BiTiO3 (space group R3m) was studied in DFT-LDA, where its cell volume per atom equals 11.9 Å³/atom.
Within vdW-DF, hexagonal KCo<sub>2</sub>In<sub>9</sub> (space group P6/mmm, no. 191) (under 1 GPa pressure) is found to have a cell volume per atom of 25.5 Å³/atom. When KCo2In9 (P6/mmm) at ambient pressure is measured, the volume is 23.63 Å³/atom (293 K, diffraction).
trigonal ordered MoS<sub>1.5</sub>Se<sub>0.5</sub> (space group P3m1, no. 156) was studied in PET-MAD-S 1.6+D3(BJ) (machine-learned potential), where its cell volume per atom equals 18.5 Å³/atom.
monoclinic AlB<sub>7</sub>N<sub>8</sub> (space group Cm, no. 8) was studied in DFT (PBE), where its cell volume per atom equals 6.5 Å³/atom.
Within DFT (PBEsol), cubic CsPbCl<sub>3</sub> is found to have a cell volume per atom of 35.4 Å³/atom. Measurements on it find a volume of 35.22 Å³/atom (diffraction).
cubic CsPbI<sub>3</sub> was studied in r2SCAN meta-GGA, where its cell volume per atom equals 51.2 Å³/atom. Measurements on CsPbI3 (Pnma) find a volume of 44.51 Å³/atom (295 K, diffraction).
Within DFT (PBEsol), trigonal ScTiAl<sub>2</sub>O<sub>6</sub> (space group P-3m1, no. 164) is found to have a cell volume per atom of 10.1 Å³/atom.
Within DFT (PBE), CsCu2Br3 (space group Cmcm) (-2.4% biaxial strain in the (001) plane) is found to have a cell volume per atom of 31.6 Å³/atom. As measured, unstrained CsCu2Br3 (Cmcm) has a volume of 29.52 Å³/atom (diffraction).
Within PBE+U, hexagonal EuZnGe (space group P6<sub>3</sub>/mmc, no. 194) is found to have a cell volume per atom of 24.4 Å³/atom.
Within DFT (PBEsol), cubic inverse perovskite Ca<sub>3</sub>SiO is found to have a cell volume per atom of 20.3 Å³/atom. Experiment gives Ca3SiO (Pnma) a volume of 20.98 Å³/atom (diffraction).
Within r2SCAN meta-GGA, rhombohedral ScGaO<sub>3</sub> (space group R32, no. 155) (-2.4% biaxial strain parallel to (0001)) is found to have a cell volume per atom of 10.4 Å³/atom.
orthorhombic HfWO<sub>5</sub> (space group Pmm2, no. 25) (+1% biaxial strain parallel to (001)) was studied in MACE-MPA-0 (machine-learned potential), where its cell volume per atom equals 15.0 Å³/atom.
Within DFT (PBEsol), trigonal SrCdZnAs<sub>2</sub> (space group P3m1, no. 156) (+3% biaxial strain parallel to (0001)) is found to have a cell volume per atom of 24.4 Å³/atom.
trigonal TaMoS<sub>2</sub>Se<sub>2</sub> (space group P3m1, no. 156) was studied in PBE+D3(BJ), where its cell volume per atom equals 19.3 Å³/atom.
Within DFT (PBE), orthorhombic PbSiGe<sub>6</sub> (space group Amm2, no. 38) (uniaxial strain ε = +1.6% along [010]) is found to have a cell volume per atom of 25.8 Å³/atom.
Within DFT (PBE), FeNiB2 (space group Pmn21) (+1.5% uniaxial strain along [100]) is found to have a cell volume per atom of 7.9 Å³/atom.
trigonal CoAl<sub>2</sub> (space group P-3m1, no. 164) was studied in EAM (force field) (remark: doubtful: it relaxed to a cell whose proportions differ from the given one's by over 8%), where its cell volume per atom equals 14.6 Å³/atom.
Within DFT-LDA, hexagonal Zr<sub>2</sub>N<sub>2</sub>S (space group P6<sub>3</sub>/mmc, no. 194) is found to have a cell volume per atom of 13.9 Å³/atom. Experimentally, it has a volume of 14.47 Å³/atom (diffraction).
Within DFT (PBEsol), tetragonal NaInS<sub>2</sub> (space group I-42d, no. 122) is found to have a cell volume per atom of 26.1 Å³/atom. Experimentally, NaInS2 (R-3m) has a volume of 20.76 Å³/atom (diffraction).
HfAu2 (space group I4/mmm) (at 8 GPa) was studied in DFT (PBEsol), where its cell volume per atom equals 17.1 Å³/atom.
Ta2Si (space group P-3m1) was studied in DFT (PBEsol), where its cell volume per atom equals 17.2 Å³/atom.
hexagonal VSSe (space group P-6m2, no. 187) (↑↓↑↓ spin stacking of (0001) planes) was studied in PBE+D3(BJ), where its cell volume per atom equals 17.8 Å³/atom.
trigonal ordered Hg<sub>0.25</sub>Zn<sub>0.75</sub>Se<sub>0.5</sub>Te<sub>0.5</sub> (space group P3m1, no. 156) was studied in PBEsol+D3(BJ), where its cell volume per atom equals 26.6 Å³/atom.
Within DFT (PBEsol), tetragonal Sr<sub>2</sub>TiSnO<sub>6</sub> (space group P4/mmm, no. 123) is found to have a cell volume per atom of 12.9 Å³/atom.